crystal; space group; theory; volume [Å³/atom]; experiment
C40 niobium disilicide; #180; r2SCAN0; 14; volume 14.60 Å³/atom (diffraction)
cubic perovskite thallium manganese trichloride; #221; revPBE; 27; -